Simulation summary

## trigonal Mn<sub>2</sub>Au<sub>2</sub>OS<sub>3</sub> (P3m1, trigonal)
r²SCAN results
incompressibility: 85 GPa

## tetragonal Fe<sub>6</sub>SnSi (P4/mmm, tetragonal), hydrogen in an interstitial position
r²SCAN results
remark: in a cell of 16 atoms
binding energy of an extra hydrogen atom to the host lattice: -0.53 eV
volume occupied by a single inserted H atom: 2.3 Å³

## cubic La<sub>3</sub>Ga<sub>3</sub>Sb<sub>2</sub>O<sub>12</sub> (Ia-3d, cubic)
r²SCAN results
magnetization M: 0.0 μ_B/atom

## triclinic Ti<sub>8</sub>Ru<sub>13</sub>Ge<sub>7</sub> (P1, triclinic)
r²SCAN results
average volume per atom: 14 Å³ per atom

## rhombohedral RhZr<sub>2</sub>N<sub>2</sub>Se<sub>2</sub> (R-3m, rhombohedral), (0001) facet
r²SCAN results
specific surface energy: 0.7 J/m^2

## Ni8Zn3Si13 (R-3)
r²SCAN results
magnetization M: 0.0 μ_B/atom

## monoclinic Lu<sub>2</sub>(CN<sub>2</sub>)<sub>3</sub> (C2/m, monoclinic), helium in an interstitial position
r²SCAN results
binding energy of an extra helium atom to the host lattice: -0.63 eV
volume occupied by a single inserted He atom: 2.5 Å³
change in the cell's net magnetic moment due to a single helium interstitial: 0.00 μB

## Nb4N5 (I-4m2)
r²SCAN results
incompressibility: 325 GPa

## MgH2 (P-3m1)
r²SCAN results
incompressibility: 20 GPa
measured: MgH2 (P42/mnm): bulk modulus = 43 GPa (give or take 2, at room temperature)

## orthorhombic BaYScO<sub>4</sub> (Pnma, orthorhombic)
r²SCAN results
incompressibility: 134 GPa

## calcite-type AlBO<sub>3</sub>
r²SCAN+rVV10 results
ΔE<sub>f</sub>: -3.0 eV/atom

## Ta16S33 (R3m)
r²SCAN+rVV10 results
remark: the magnetic order is undecided
magnetization M: 0.0 μ_B/atom

## tetragonal HfZr<sub>2</sub>O<sub>6</sub> (P4<sub>2</sub>/nmc, tetragonal)
r²SCAN results
incompressibility: 193 GPa

## monoclinic V<sub>32</sub>N<sub>3</sub> (P2/m, monoclinic), (10-2) facet
r²SCAN results
specific surface energy: 2.6 J/m^2

## monoclinic Mg<sub>18</sub>Ni<sub>8</sub>CdInSb<sub>8</sub>Te<sub>12</sub> (Pm, monoclinic)
r²SCAN results
ΔE<sub>f</sub>: -0.7 eV/atom

## Lu2HfSnS6 (Fdd2)
r²SCAN+rVV10 results
ΔE<sub>f</sub>: -1.7 eV/atom

## orthorhombic SmCoGe<sub>2</sub> (Cmcm, orthorhombic), (001) facet, NM calculation
r²SCAN results
specific surface energy: 1.2 J/m^2

## KYMgCdSeS3 (R3m)
HISS results
calculated HISS band gap: 3.25 eV
calculated HISS minimum direct gap minus fundamental gap: 0.06 eV

## K2S (Fm-3m)
HSE06 results
calculated minimum direct energy gap: 3.57 eV

## orthorhombic Hf<sub>3</sub>N<sub>4</sub> (Cmcm, orthorhombic)
r²SCAN results
magnetization M: 0.0 μ_B/atom

## orthorhombic ScTiO<sub>3</sub> (Pnma, orthorhombic)
r²SCAN results
maximum local magnetic moment: 0.61 μB
net magnetization: 0.22 T
energy of the lowest non-ferromagnetic order relative to the ferromagnetic state: 9 meV per magnetic atom

## tetragonal Zr<sub>3</sub>SnO<sub>8</sub> (P-4m2, tetragonal), (101) facet
r²SCAN results
specific surface energy: 1.0 J/m^2

## orthorhombic Sn<sub>2</sub>TeSe (Pmc2<sub>1</sub>, orthorhombic), (112) facet
r²SCAN+rVV10 results
specific surface energy: 0.4 J/m^2

## orthorhombic VO[BO<sub>2</sub>F(OH)] (P2<sub>1</sub>2<sub>1</sub>2<sub>1</sub>, orthorhombic), (001) facet
r²SCAN+U+rVV10 results
remark: perhaps lowered by a distortion
specific surface energy: 0.5 J/m^2

## orthorhombic Co<sub>2</sub>HfGe (Pnma, orthorhombic)
r²SCAN results
ΔE for the lowest-energy site swap of two unlike atoms: 1.24 eV

## Zr8Si9Te8 (P-4m2)
r²SCAN+rVV10 results
magnetization M: 0.0 μ_B/atom

## hexagonal ThCoGaH<sub>2</sub> (P6<sub>3</sub>/mmc, hexagonal)
PBEsol results
ΔE<sub>f</sub>: -0.6 eV/atom

## rhombohedral Y<sub>2</sub>Te<sub>3</sub> (R-3m, rhombohedral), element: Te
r²SCAN+rVV10 results
surface tellurium vacancy formation energy: 3.65 eV

## tetragonal Sr<sub>2</sub>[B(OH)<sub>4</sub>](PO<sub>4</sub>) (I-4, tetragonal)
r²SCAN results
average volume per atom: 10 Å³ per atom

## GdTiNbO6 (P21/c)
HSE06 results
average volume per atom: 12 Å³ per atom

## triclinic Cs<sub>11</sub>Sb<sub>3</sub>O<sub>13</sub> (P1, triclinic)
r²SCAN results
average volume per atom: 29 Å³ per atom

## monoclinic Fe<sub>2</sub>AlB<sub>2</sub> (P2/m, monoclinic)
r²SCAN results
magnetization M: 0.6 μ_B/atom
measured: Fe2AlB2 (Cmmm): saturation moment per atom = 0.48 μB (2 K, saturation magnetisation)